tetragonal magnesium lead hydride (MgPb₂H) [P4/nmm] was studied in phonons alone in PBEsol, at 300 K, where its electron MFP at 300 K equals 4.3 nm.
Within DFT (r2SCAN), orthorhombic rubidium lutetium fluoride (RbLuF₄) [Pmma] is found to have an atomic volume of 17.8 Å3/atom.
rhombohedral GeTe [R-3m] (no spin) was studied in r²SCAN+rVV10, where its calculated VBM–CBM gap equals 0.00 eV. Experimentally, GeTe (R3m) has an optical gap of 0.8 eV (crystalline, approximate absorption edge, probably Burstein-shifted above the true gap).
Within DFT (r2SCAN), tetragonal Na₂ZnGeS₄ [I-4] is found to have a r2SCAN electronic dielectric constant of 4.39.
orthorhombic Na-In compound NaIn₂ [Cmcm] was studied in phonons alone in r²SCAN, at 300 K, where its r2SCAN electron mean free path at 300 K equals 6.9 nm.
TlFeS2 [C2/m] was studied in DFT (r2SCAN), where its atomic volume equals 24.5 Å3/atom. Experimentally, it has a volume of 23.69 Å³/atom (diffraction).
Within r²SCAN+rVV10, Na4TiO4 [Cmcm] is found to have a magnetization M of 0.00 μB/atom.
triclinic RbC₄N₃ [P-1] was studied in DFT (r2SCAN), where its calculated density equals 1.89 g/cm^3 and its crystal binding energy relative to isolated atoms equals 5.61 eV per atom.
trigonal thallium lanthanum telluride (Tl₂LaTe₃) [P-3m1] was studied in r²SCAN+rVV10, where its atomic volume equals 35.8 Å3/atom.
triclinic Pb₂(HF₂)(PF₆)F₂ [P-1] was studied in BSE on r²SCAN, where its P K-edge XLD equals 0.514 Mb and its BSE core-exciton binding energy of the first P K-edge peak equals -1.2 eV.
tetragonal lanthanum mercury hydride (La₂HgH₂) [I4/mmm] was studied in linear response in r²SCAN, where its electron-phonon coupling constant λ equals 0.52.
HfTaC2 [P4/nmm] was studied in r²SCAN+rVV10, where its current spin polarization P (majority minus minority) equals 0.0 %, its r.m.s. velocity on the Fermi surface equals 8.02 10⁵ m/s, its minimum plasma frequency over all directions equals 4.59 eV, its resistivity scaling figure of merit ρ0 × λ equals 13.1 10⁻¹⁶ Ω m², its resistivity times electron mean free path along the axis where the product is smallest equals 11.4 10⁻¹⁶ Ω m² and its ρ × λ (worst-case axis) equals 18.7 10⁻¹⁶ Ω m².